First-principles data

In experiments on BaSO4 (Pnma), the volume is 14.45 Å³/atom (diffraction).
Task: estimate the r2SCAN meta-GGA result for BaSO₄ (space group I4̄2m, tetragonal).
Answer: volume 16.6 Å³/atom